Calculated properties

| crystal | symmetry | system | functional | remark | result | expt. |
|---|---|---|---|---|---|---|
| WNbSi | #189 | - | WC | - | bulk modulus 244 GPa | - |
| GaScO$_{3}$ | #140 | - | LDA | - | formation energy -2.9 eV per atom | - |
| TaCoAl10 | R-3 | -2.4% biaxial strain in the (0001) plane | EAM (force field) | doubtful: it relaxed to a cell whose proportions differ from the given one's by over 8% | volume 16 Å³ per atom | - |
| PbSrPI | #160 | - | optB88-vdW | - | electron effective mass 0.31 electron masses | - |
| HfGeO$_{4}$ | #115 | - | MACE-MPA-0+D3(BJ) (machine-learned potential) | without LO-TO splitting | highest zone-center phonon 723 cm⁻¹ | - |
| FeCo | #166 | - | WC | - | magnetic moment 2.0 μB per atom | FeCo (ordered CsCl type, Pm-3m): saturation moment per atom 2.5 μB (298 K, atomically ordered, approximate value) |
| GaIn$_{3}$AsSb$_{3}$ | #25 | - | PET-OMAD-S (machine-learned potential) | without LO-TO splitting | highest zone-center phonon 205 cm⁻¹ | - |
| 2H-GaAgO$_{2}$ | - | - | PBE | doubtful | hole mass (harmonic mean over directions) 1.484 m_e | - |
| Ruddlesden-Popper SnBa$_{2}$O$_{4}$ | #139 | ε$_{biax}$ = -3.6% in the (001) plane, all other strains zero | CHGNet 0.3.0+D3(BJ) (machine-learned potential) | - | lowest optical phonon at the zone centre (negative if imaginary) 71.62 cm⁻¹ | - |
| AlB$_{3}$N$_{3}$P | #8 | - | GFN1-xTB (tight binding) | without LO-TO splitting | highest zone-center phonon 1146 cm⁻¹ | - |
| InNi$_{2}$Sb | #225 | P = 8 GPa | PBEsol | - | volume 15 Å³ per atom | - |
| cuprite (Cu$_{2}$O) | - | ε_[111] = +1.5%, uniaxial | rigid-ion Morse (force field) | - | lowest optical phonon at the zone centre (negative if imaginary) -29.86 cm⁻¹ | - |
| Mg4SnSiO8 | F-43m | - | LDA | - | lowest optical phonon at the zone centre (negative if imaginary) 161.7 cm⁻¹ | - |
| wurtzite MgS | #186 | - | PBEsol+SOC | - | volume 23 Å³ per atom | MgS (Fm-3m): volume 17.61 Å³/atom (diffraction) |
| Sb$_{2}$Sr$_{2}$CaFe$_{2}$O$_{8}$ | #139 | - | optB88-vdW | doubtful: the average over energy may be far from the value at the Fermi level itself, and can even change the other way | density of states within about 0.4 eV of the Fermi level 0.300 states/eV per atom; spin polarisation near the Fermi level -49.79 % | - |
| SnNiCuAg | #216 | +0.5% isotropic strain within the (001) plane | PBE | doubtful | strain normal to the (001) plane -0.850 % | - |
| CoNiSi2As2 | R3m | +3.6% shear strain between [1-100] and [11-20] | PBE | - | density of states within about 0.2 eV of the Fermi level 0.457 states/eV per atom; energy relative to the unstrained cell 1.375 meV/atom; shear stress 0.804 GPa | - |
| NbMnAs$_{2}$ | #164 | - | PET-OMat-S (machine-learned potential) | - | elastic constant C44 133.1 GPa; Poisson's ratio (Hill average) 0.216; longitudinal speed of sound in a polycrystal 5.198 km/s; transverse speed of sound in a polycrystal 3.128 km/s; elastic Debye temperature 400.7 K | - |
| Li$_{2}$Na$_{2}$TeSe | #160 | - | r2SCAN | - | hole mass (harmonic mean over directions) 0.675 m_e | - |
| Ni<sub>4</sub>Al<sub>2</sub>BiSb | Pm | +1% uniaxial strain along [001] | LDA | - | volume 14 Å³ per atom | - |
| MoW$_{2}$TaS$_{8}$ | #187 | +0.5% isotropic strain within the (0001) plane | r2SCAN+rVV10 | - | density of states within about 0.4 eV of the Fermi level 0.167 states/eV per atom | - |
| rock-salt AlN | - | +0.8% isotropic strain within the (111) plane | HSE06 | - | theoretical band gap 6.0 eV | unstrained AlN (hexagonal): band gap 6.2 eV (300 K, direct) |
| Nb$_{2}$Co$_{4}$O$_{9}$ | #165 | - | r2SCAN | - | largest spin moment on one atom 2.650 μB | ordered moment 3 μB (for Co, 4.2 K) |
| orthorhombic BaH$_{2}$ | - | ε_[100] = +1.2%, uniaxial | PBEsol | - | lowest optical phonon at the zone centre (negative if imaginary) 62.42 cm⁻¹; mean electronic relative permittivity 4.566; long-wavelength refractive index (mean over directions) 2.137 | - |
| In$_{3}$P$_{2}$As | #20 | - | HSE06 | - | theoretical band gap 0.9 eV | - |
| Li2FeO2 | Immm | - | PBEsol | - | longitudinal speed of sound in a polycrystal 6.894 km/s; transverse speed of sound in a polycrystal 3.866 km/s; elastic Debye temperature 608.1 K | - |
| TiGeO$_{4}$ | #216 | at the lattice parameters of SiGeO$_{4}$ | r2SCAN | - | theoretical smallest direct gap 5.981 eV | - |
| HfZr3 | Pmmm | - | PET-OMat-S (machine-learned potential) | - | bulk modulus 86 GPa | - |
| Ni$_{3}$Pt$_{2}$MoSi$_{6}$ | #99 | - | SevenNet-l3i5 (machine-learned potential) | - | elastic constant C11 181.1 GPa; elastic constant C12 191.1 GPa; elastic constant C13 161.9 GPa; elastic constant C33 346.4 GPa; elastic constant C44 67.16 GPa | - |
| TaHfCSi | #160 | - | SevenNet-l3i5 (machine-learned potential) | - | shear modulus (Hill average) 78.49 GPa; Young's modulus (Hill average) 204.4 GPa; elastic constant C11 265.0 GPa; elastic constant C12 96.63 GPa; elastic constant C13 140.8 GPa; elastic constant C33 270.1 GPa | - |
| Mo$_{3}$S$_{4}$Se$_{2}$ | - | 2D sheet | LDA | - | theoretical band gap 1.8 eV | - |
| SnSi$_{3}$Ge$_{4}$ | #8 | ordered Cm structure with 46% unlike-atom pairs | GFN1-xTB (tight binding) | - | volume 24 Å³ per atom | - |